Compound, Space group, Case, Theory, Remark, Result, lab value
CuFeSe2, P-42m, -, DFT-PBEsol, -, lattice constant a 5.346 angstrom; c lattice constant 5.328 angstrom, -
HfTeS2, P21/m, -, PBE+D3(BJ), -, c lattice constant 9.598 angstrom; mass per unit volume 7.000 g/cm^3; mean nearest-neighbour (NN) spacing 2.579 angstrom; angle between the a and c axes of the conventional cell 102.3 deg; average interlayer spacing 9.377 angstrom, -
AlInYN3, P3m1, "O(N) center (next to 3 Al and 3 Y), 1 in 12", DFT-PBE, -, substitutional energy -2.12 eV, -
ScSbSe2Te, R3m, -, PBE+D3(BJ), -, lowest optical phonon frequency at Γ (imaginary shown as negative) 52.23 1/cm, -
Ge3N4, P31c, "O substituting for N (site 3 of 4), 1 in 16", DFT (r2SCAN), -, calculated maximum bandgap in the neighbourhood of the Fermi energy 2.071 eV; calculated occupied-unoccupied gap 0.000 eV, -
Si2GeSn, P3m1, -, DFT-PBEsol, -, DOS within ~0.2 eV of EF 0.121 states/eV per atom, -
AuPd, R-3m, "(10-10) facet, 4.9 Å film", DFT-PBEsol, -, E_vac − EF 5.54 eV, -
Ga5P2As3, Imm2, -, MACE-MPA-0 (machine-learned potential), -, lowest optical phonon frequency at Γ (imaginary shown as negative) 65.66 1/cm, -
GeBiSbTe4, R3m, -, r2SCAN+rVV10, -, formation energy from the elements -0.15 eV per atom, -
rhombohedral Al4C3, R-3m, "neutral Cu(i) center, 28-atom cell", DFT (LDA), doubtful, calculated maximum bandgap in the neighbourhood of the Fermi energy 0.618 eV, "undoped Al4C3 (R-3m): band gap = 2.3 eV (single crystal, optical absorption)"
IrRhPt2O8, Immm, -, MACE-MPA-0 (machine-learned potential), -, max. Γ phonon freq. (computed cell) 633.4 1/cm; RhPtO4–IrPtO4 mixing energy (Cmmm endmembers as reference) -3.871 meV/atom, -
NiCo2Si6, P-3m1, "(11-20) facet, 7.5 Å film", DFT-PBEsol, -, surface energy 1.88 J m-2, -
Pt7Li, Fm-3m, -, PW91, -, DOS within ~0.4 eV of EF 1.019 states/eV per atom, -
monoclinic HfO2, -, "neutral V(O) center (3-fold site), 24-atom cell, Hf-rich", DFT-PBE, -, defect formation enthalpy ΔHf 1.15 eV, -
body-centered cubic Sr, -, "(001) facet, 11.7 Å film", DFT (r2SCAN), -, surface energy 0.38 J m-2, -
PbGeO3, R3c, "neutral Ge(Pb) center, 30-atom cell, from the pure elements", PET-OMat-S (machine-learned potential), -, defect formation enthalpy ΔHf 0.66 eV, -
AuSe, C2/m, "(010) facet, 5.6 Å film", DFT (LDA), -, E_vac − EF 5.12 eV, -
NbWSe4, Pmmn, -, r2SCAN+rVV10, -, calculated band-gap energy 0.00 eV, -
Si4C3Ge, Pm, "B(C) center (site 3 of 3), 16.7% B", SCAN, -, DOS within ~0.4 eV of EF 0.064 states/eV per atom, -
Mn2P2As3Cl3, P31m, -, DFT-PBEsol, -, DOS within ~0.2 eV of EF 0.170 states/eV per atom; spin polarization ratio near the Fermi energy -5.02 %; largest atomic spin magnetic moment 3.877 Bohr magnetons, -
TaTiSi2, P-6m2, "(010) facet, 5.8 Å film", DFT (r2SCAN), -, E_vac − EF 3.42 eV, -
SnTaS3Se, Pm, "Sb(Sn) center, 1 in 4", rev-vdW-DF2, -, substitutional energy 0.28 eV, -
AlSc3N4, C2/m, "(010) facet, 7.7 Å film", DFT-PBEsol, -, ionization potential 3.49 eV, -
TiZrN2, R-3m, "neutral B(i) center, 28-atom cell, from the pure elements", DFT-PBEsol, -, defect formation enthalpy ΔHf 3.77 eV, -
TiTlCsF6, P3m1, -, DFT (LDA), doubtful: the cell and its end members may not have kept one structure, Tl2TiF6–Cs2TiF6 mixing energy (P-3m1 endmembers as reference) 6.908 meV/atom, -
Sb2Se3, Pnma, "freestanding sheet, 2 layers", r2SCAN+rVV10, -, calculated lowest direct bandgap 1.089 eV, "bulk Sb2Se3 (orthorhombic, Pnma): smallest direct gap = 1.17 eV (298 K)"
TlYGe, Cmcm, "(010) facet, 20.7 Å film", PET-OMat-S (machine-learned potential), -, surface energy 0.90 J m-2, -
Au2Ti, I4/mmm, "(001) facet, 16.9 Å film", DFT (r2SCAN), doubtful: it includes the strain energy of another functional's geometry, surface energy 1.74 J m-2, -
TaVC, P3m1, -, WC, -, DOS within ~0.4 eV of EF 0.502 states/eV per atom, -
WSSe, -, sheet, DFT-PBEsol, doubtful, ionization potential 5.79 eV, -
Ga2AlInP4, Cm, "(010) facet, 9.9 Å film", DFT (r2SCAN), doubtful: it includes the strain energy of another functional's geometry, surface energy 0.76 J m-2, -
cubic RuBaO3, -, -, DFT-PBEsol, -, DOS within ~0.4 eV of EF 0.644 states/eV per atom; spin polarization ratio near the Fermi energy 0.31 %; largest atomic spin magnetic moment 0.995 Bohr magnetons, -